Calculated properties

At the DFT (PBEsol) level, LaYO₃ (lanthanum yttrium oxide) (P3m1, No. 156) (+2% [0001] uniaxial strain) shows a lattice parameter a of 3.761 angstrom, a cell length c of 18.05 angstrom, a mass per unit volume of 6.213 g/cm3, an average nearest-neighbor distance of 2.334 angstrom, a shortest Y–neighbor distance in the first coordination shell of 2.234 angstrom and a longest Y–neighbour distance in the first coordination sphere of 2.562 angstrom. According to DFT (PBE), GaAl5PSb4As (Pm) has a lattice parameter a of 7.374 angstrom, a b of 4.259 angstrom, a cell length c of 10.42 angstrom, a mass per unit volume of 4.046 g/cm3, an average nearest-neighbor distance of 2.546 angstrom and a conventional unit cell angle β of 90.03 degrees. According to DFT (PBE), ordered NbAs₀.₅P₁.₅ (Cm, No. 8) (-2.25% [001] uniaxial strain) has a lattice parameter a of 9.015 angstrom, a b of 3.324 angstrom, a cell length c of 7.489 angstrom, a mass per unit volume of 5.929 g/cm3, an average nearest-neighbor distance of 2.507 angstrom and a shortest P–neighbor distance in the first coordination shell of 2.330 angstrom. According to PBE+D3(BJ), nevskite (bismuth monoselenide) (-1.5% (0001) biaxial strain) has a lattice parameter a of 4.158 angstrom, a cell length c of 23.07 angstrom, a mass per unit volume of 8.306 g/cm3, an average nearest-neighbor distance of 2.924 angstrom, a shortest Se–neighbor distance in the first coordination shell of 2.859 angstrom and a longest Se–neighbour distance in the first coordination sphere of 3.079 angstrom. Measurements on unstrained BiSe (P-3m1) find a = 5.99 Å (298 K) and a density of 7.98 g/cm³. According to PBE+U, NiMnRb₃O₄ (Cmcm, No. 63) has a lattice parameter a of 6.417 angstrom, a b of 9.769 angstrom and a cell length c of 10.91 angstrom. At the DFT (PBEsol) level, Ti₃SiO₈ (P2/m, No. 10) (-2.4% (001) biaxial strain) shows a lattice parameter a of 4.383 angstrom, a b of 2.804 angstrom, a cell length c of 9.297 angstrom, a mass per unit volume of 4.355 g/cm3, an average nearest-neighbor distance of 1.856 angstrom and a shortest Ti–neighbor distance in the first coordination shell of 1.890 angstrom. At the DFT (PBE) level, a sheet of O₃Br (remark: doubtful) shows a lattice parameter a of 9.467 angstrom. According to DFT (r2SCAN), ordered KTa₀.₅Nb₀.₅O₃ (Amm2, No. 38) has a lattice parameter a of 3.987 angstrom, a b of 7.975 angstrom, a cell length c of 8.086 angstrom and a mass per unit volume of 5.788 g/cm3. At the DFT (r2SCAN) level, NbBiBa₂O₆ (Amm2, No. 38) (at 7.5 gigapascals) (remark: doubtful: the k-mesh, or the interpolation on it, may be too coarse) shows a lattice parameter a of 8.261 angstrom, a b of 6.047 angstrom, a cell length c of 6.090 angstrom, a mass per unit volume of 7.342 g/cm3, an average nearest-neighbor distance of 2.142 angstrom and a shortest O–neighbor distance in the first coordination shell of 1.896 angstrom. At the DFT (PBE) level, CuAu-I-type PdMn shows a lattice parameter a of 2.842 angstrom, a cell length c of 3.657 angstrom, a mass per unit volume of 9.072 g/cm3, an average nearest-neighbor distance of 2.717 angstrom, a shortest Mn–neighbor distance in the first coordination shell of 2.717 angstrom and a longest Mn–neighbour distance in the first coordination sphere of 2.842 angstrom. As measured, it has a = 2.877, c = 3.585 Å (diffraction). According to DFT (PBEsol), Ag₂MgSiS₄ (I4̄, No. 82) has a lattice parameter a of 5.604 angstrom, a cell length c of 10.72 angstrom, a mass per unit volume of 3.910 g/cm3 and an average nearest-neighbor distance of 2.270 angstrom. According to DFT (PBE), Ti₂LuScO₆ (P3̄m1, No. 164) has a lattice parameter a of 3.386 angstrom, a cell length c of 12.15 angstrom, a mass per unit volume of 5.667 g/cm3, an average nearest-neighbor distance of 2.034 angstrom, a shortest O–neighbor distance in the first coordination shell of 1.955 angstrom and a longest O–neighbour distance in the first coordination sphere of 2.217 angstrom. At the DFT (PBEsol) level, TiLa₄CAs₄ (P6̄m2, No. 187) (at 6 gigapascals) shows a lattice parameter a of 9.053 angstrom, a cell length c of 3.990 angstrom, a mass per unit volume of 5.367 g/cm3, an average nearest-neighbor distance of 2.425 angstrom, a shortest La–neighbor distance in the first coordination shell of 2.455 angstrom and a longest La–neighbour distance in the first coordination sphere of 2.779 angstrom. According to DFT (PBEsol), SnCoCuAu (P3m1, No. 156) has a lattice parameter a of 3.954 angstrom, a cell length c of 4.902 angstrom, a mass per unit volume of 10.96 g/cm3 and an average nearest-neighbor distance of 2.486 angstrom. At the DFT (PBE) level, CoCu5Sn6 (R-3) (+1.5% biaxial strain in the (0001) plane) shows a lattice parameter a of 7.230 angstrom, a cell length c of 15.25 angstrom, a mass per unit volume of 7.860 g/cm3, an average nearest-neighbor distance of 2.572 angstrom, a shortest Cu–neighbor distance in the first coordination shell of 2.503 angstrom and a longest Cu–neighbour distance in the first coordination sphere of 2.787 angstrom. At the DFT (PBEsol) level, Hf2Au (I4/mmm) (-0.75% biaxial strain in the (001) plane) shows a lattice parameter a of 3.185 angstrom, a cell length c of 11.67 angstrom, a mass per unit volume of 15.54 g/cm3, an average nearest-neighbor distance of 2.941 angstrom, a shortest Au–neighbor distance in the first coordination shell of 2.941 angstrom and a longest Au–neighbour distance in the first coordination sphere of 3.185 angstrom. When unstrained Hf2Au (I4/mmm) is measured, a = 3.231, c = 11.606 Å (X-ray powder diffraction). At the DFT (r2SCAN) level, 2H-gallium phosphide (-0.75% (0001) biaxial strain) shows a lattice parameter a of 3.813 angstrom, a cell length c of 6.354 angstrom, a mass per unit volume of 4.180 g/cm3, an average nearest-neighbor distance of 2.346 angstrom, a shortest Ga–neighbor distance in the first coordination shell of 2.346 angstrom and a longest Ga–neighbour distance in the first coordination sphere of 2.366 angstrom. In experiments on GaP (P63mc), a = 3.839, c = 6.34 Å (nanostructure, powder X-ray diffraction). In experiments on unstrained GaP (zincblende, F-43m), the density is 4138 kg/m³ (298 K). According to DFT (PBEsol), ordered In₀.₅Ga₁.₅O₃ (R3, No. 146) (+2% (0001) biaxial strain) has a lattice parameter a of 5.237 angstrom, a cell length c of 13.48 angstrom, a mass per unit volume of 6.533 g/cm3, an average nearest-neighbor distance of 1.975 angstrom, a shortest Ga–neighbor distance in the first coordination shell of 1.948 angstrom and a longest Ga–neighbour distance in the first coordination sphere of 2.122 angstrom. According to DFT (PBEsol), ordered Ge₁.₅Si₁.₅N₄ (C2, No. 5) (-2% (100) biaxial strain) has a lattice parameter a of 9.381 angstrom, a b of 6.505 angstrom, a cell length c of 6.445 angstrom, a mass per unit volume of 4.796 g/cm3, an average nearest-neighbor distance of 1.754 angstrom and a shortest Si–neighbor distance in the first coordination shell of 1.723 angstrom. According to DFT (PBEsol), CoPdSi2 (P21) (+2.4% uniaxial strain along [100]) has a lattice parameter a of 4.711 angstrom, a b of 4.583 angstrom, a cell length c of 4.569 angstrom, a mass per unit volume of 7.462 g/cm3, an average nearest-neighbor distance of 2.378 angstrom and a shortest Co–neighbor distance in the first coordination shell of 2.348 angstrom. At the PBE+D3(BJ) level, VMo₃S₇Se (Cm, No. 8) (at 6 gigapascals) shows a lattice parameter a of 23.40 angstrom, a b of 3.112 angstrom, a cell length c of 5.391 angstrom, a mass per unit volume of 5.582 g/cm3, an average nearest-neighbor distance of 2.361 angstrom and a shortest Se–neighbor distance in the first coordination shell of 2.437 angstrom. At the DFT (LDA) level, ordered Cd₀.₅Zn₀.₅S (P4̄m2, No. 115) (-1% [110] uniaxial strain) shows a lattice parameter a of 3.879 angstrom, a cell length c of 5.627 angstrom, a mass per unit volume of 4.745 g/cm3, an average nearest-neighbor distance of 2.356 angstrom, a shortest Cd–neighbor distance in the first coordination shell of 2.485 angstrom and a longest Cd–neighbour distance in the first coordination sphere of 2.485 angstrom. At the DFT (PBEsol) level, BaSrTi2O6 (P4mm) shows a lattice parameter a of 3.929 angstrom, a cell length c of 7.945 angstrom, a mass per unit volume of 5.642 g/cm3, an average nearest-neighbor distance of 2.078 angstrom, a shortest O–neighbor distance in the first coordination shell of 1.836 angstrom and a longest O–neighbour distance in the first coordination sphere of 2.049 angstrom. According to DFT (PBE), FeSc₂HoB₄ (C2/m, No. 12) has a lattice parameter a of 12.93 angstrom, a b of 4.813 angstrom, a cell length c of 7.406 angstrom and a conventional unit cell angle β of 106.8 degrees.